First-principles data

## SnTi3O8 in P-4
r2SCANh results
calculated band gap: 5.02 eV

## ScInN2 in R-3m, 12 GPa
revPBE results
calculated band gap: 1.97 eV

## Hf2ZrTiO8 in C222, +1.5% biaxial strain in the (001) plane
rev-vdW-DF2 results
calculated band gap: 3.02 eV

## K2PdC2 in P-3m1
HSE06@PBE results
calculated band gap: 2.31 eV
measured: optical gap 2.55 eV (at the absorption edge's inflection point, at an unstated temperature, by diffuse reflectance, on a powder)

## FeB-type TiSi, ε_[001] = +1%, uniaxial
DFT (PBEsol) results
calculated band gap: 0.00 eV
measured: unstrained TiSi (Pnma): band gap 0 eV (metallic, no gap)

## Mg3SSe2 in Imm2
PBE0@PBE results
calculated band gap: 4.38 eV

## anatase-type ZrO2
DFT (PBE) results
calculated band gap: 3.90 eV
measured: ZrO2 (phase not stated): band gap 5.8 eV (gate oxide)

## YNbSi2 in Pmc2_1
r2SCAN+SOC results
calculated band gap: 0.00 eV